Simulation summary

Calculations on Be2(BO3)(OH) [Pbca] with RPBE yield a static k value of 4.8.
Calculations on AgI [F-43m] with DFT-LDA yield a static k value of 7.3. Experimentally, it has a static permittivity of 10 (sphalerite).
Calculations on corundum-type Mg4Nb2O9 with DFT-LDA yield a static k value of 13.2. In experiments on Mg4Nb2O9 (P-3c1), the static permittivity is 12.4 (powder, microwave dielectric measurement).
With r²SCAN, we obtain for cubic SrF2 [Fm-3m] a static k value of 6.7. In the lab, it shows a static permittivity of 6.45 (single crystal, 300 K, at 8.5 GHz).
With r2SCAN+D4, with HSE06's ε∞, we obtain for rutile MnF2 [P42/mnm] a static k value of 7.6.
With r2SCAN+rVV10, we obtain for rock-salt KBr [Fm-3m] a static k value of 4.6. When it is measured, the static permittivity is 4.9.
Calculations on ZnWO4 [P2/c] with RPBE (remark: it relaxed far from the starting structure) yield a static k value of 11.2. Experimentally, ZnWO4 (P2/c) has a static permittivity of 16.6.
With BLYP, we obtain for wolframite-type MnMoO4 a static k value of 26.3. Measurements on MnMoO4 (C2/m) find a static permittivity of 8.5 (ceramic, microwave frequency).
With r2SCAN+rVV10, we obtain for wolframite-type MgMoO4 [P2/c] a static k value of 14.2. When MgMoO4 (C2/m) is measured, the static permittivity is 7.07 (ceramic, microwave frequency).
Calculations on barite (BaSO4) with GGA-PBEsol yield a static k value of 14.2. When it is measured, the static permittivity is 7.7 (barite, single crystal, principal axis 3).
With GGA-PBEsol, we obtain for orthorhombic CuGeO3 a static k value of 9.1.
Calculations on CsCl-type CsI [Pm-3m] with GGA-PBE yield a static k value of 9.2. When it is measured, the static permittivity is 6.31 (298 K, at 1.6 kHz).
With RPBE, we obtain for alpha-BiNbO4 a static k value of 42.3. When BiNbO4 (Pnna) is measured, the static permittivity is 42.7 (ceramic, microwave, with 0.8 wt% V2O5 sintering aid, sintered 960 C).
With GGA-PBE, we obtain for zabuyelite (Li2CO3) a static k value of 5.5. Measurements on it find a static permittivity of 4.9 (291 K, at 200 kHz).
With PBE0, we obtain for gamma-CuBr [F-43m] a static k value of 6.5. In experiments on it, the static permittivity is 8 (ZnS type).
With GGA-PBE, we obtain for bismuthinite (Bi2S3) [Pnma] a static k value of 62.7. Experiment gives Bi2S3 (Pnma) a static permittivity of 100 (single crystal).
Calculations on B1 BaO with HSE06+D3 yield a static k value of 47.4. As measured, it has a static permittivity of 34 (at 248 and 333 K, 600 MHz).
With HSE06+D3, we obtain for scheelite-type BaMoO4 [I41/a] a static k value of 9.3. As measured, BaMoO4 (I41/a) has a static permittivity of 9.3 (ceramic, microwave frequency).
With PBE0, we obtain for hexagonal perovskite Ba5Nb4O15 a static k value of 101.0. As measured, Ba5Nb4O15 (P-3m1) has a static permittivity of 39 (ceramic, at 4.7 GHz).
With r²SCAN, we obtain for Na3AlF6 [P2_1/c] a static k value of 6.1. Experiment gives it a static permittivity of 6 (bulk value).
With r2SCAN+D3, we obtain for MgTe2O5 [Pbcn] a static k value of 14.7. In experiments on it, the static permittivity is 10.5 (ceramic, at 5.3 GHz).
Calculations on malayaite (CaSnSiO5) with HSEsol yield a static k value of 19.3. Experimentally, CaSnSiO5 (C2/c) has a static permittivity of 11.4 (polycrystal, microwave dielectric measurement).
Calculations on rock-salt NiO with HSE06+D3 (remark: D3 may have made this false) yield a static k value of 11.8. In the lab, it shows a static permittivity of 11.9 (cubic).
With r²SCAN, we obtain for rutile ZnF2 a static k value of 7.3.
Calculations on Ag2Mo2O7 [P-1] with r²SCAN yield a static k value of 16.7. When Ag2Mo2O7 (P-1) is measured, the static permittivity is 13.3 (ceramic, microwave, sintered at 460 C).
With r2SCAN+D4, we obtain for ZrSiO4 [I4_1/amd] a static k value of 12.2. In experiments on it, the static permittivity is 12 (tetragonal).
With r2SCAN+D4, with HSE06's ε∞, we obtain for spinel CdCr2Se4 a static k value of 11.2. When CdCr2Se4 (Fd-3m) is measured, the static permittivity is 14.2 (spinel, 295 K).
Calculations on orthorhombic YFeO3 with PBE+U yield a static k value of 30.0.
With GGA-PBE, we obtain for Ag2MoO4 [Fd-3m] a static k value of 13.1. In the lab, it shows a static permittivity of 8.08 (ceramic, microwave, sintered at 450 C).
With RPBE, we obtain for t-Se (remark: it relaxed far from the starting structure) a static k value of 3.6. In experiments on it, the static permittivity is 8.5 (hexagonal, 300 K).
With HSE06+D3, we obtain for Sr(N3)2 [Fddd] a static k value of 6.3. In the lab, Sr(N3)2 (Fddd) shows a static permittivity of 8.3.
Calculations on BeAlSiO4(OH) [P21/c] with r2SCAN+D3 yield a static k value of 6.5. Experiment gives it a static permittivity of 6.64 (a mean over directions, by parallel-plate capacitance, on a single crystal).